Simulation summary

Crystal; Symmetry; System; Method; Remark; Highest optical phonon frequency at Γ [cm-1]; measured
Cs2GeP2; Ibam; -3.6% biaxial strain in the (100) plane, other dimensions held; r²SCAN; without LO-TO splitting; 379; -
Ba2SrV2O8; R-3m, no. 166; -; GGA-PBEsol; without LO-TO splitting; 891; -
3R-MoSe2; R3m, no. 160; +1.5% axial strain in the [11-20] direction; rev-vdW-DF2; without LO-TO splitting; 340; MoSe2 (monolayer, P63/mmc): highest zone-centre phonon = 355.1 cm⁻¹ (monolayer, 4 K, near-resonant Raman)
Ca2LaTaO6; R-3; -; MACE-MPA-0 (machine-learned potential); without LO-TO splitting; 727; -
GaAl3PAs3; Amm2, no. 38; +3% (001) biaxial strain; GGA-PBEsol; without LO-TO splitting; 390; -
In3GaSb2As2; P3m1, no. 156; -; GGA-PBEsol; without LO-TO splitting; 234; -
delta-Al3Ni2; -; -2% axial strain in the [11-20] direction; MEAM (force field); without LO-TO splitting; 441; -
SnO; Pca2_1, no. 29; P = 4 GPa; LDA; without LO-TO splitting; 463; -
CaRu2Sb2; I4/mmm, no. 139; -; HSEsol; without LO-TO splitting; 270; -
Sr2PbS3; P-3m1, no. 164; -; GGA-PBEsol; without LO-TO splitting; 255; -
scheelite-type KTcO4; I4_1/a, no. 88; -; PET-OMAD-S (machine-learned potential); without LO-TO splitting; 923; -
Ca2GeO4; Ama2, no. 40; -; GGA-PBEsol; without LO-TO splitting; 728; -
TlIn3H4Se4; P1, no. 1; -; MACE-MPA-0+D3(BJ) (machine-learned potential); without LO-TO splitting; 4195; -
CaCdAsH; P63mc; -; GGA-PBEsol; without LO-TO splitting; 1332; -
SnTi2Se6; R-3, no. 148; -; rVV10; without LO-TO splitting; 262; -
In2Ga6Se7S; P3m1, no. 156; +1% (0001) biaxial strain, out-of-plane dimension fixed; r2SCAN+D3(BJ); without LO-TO splitting; 312; -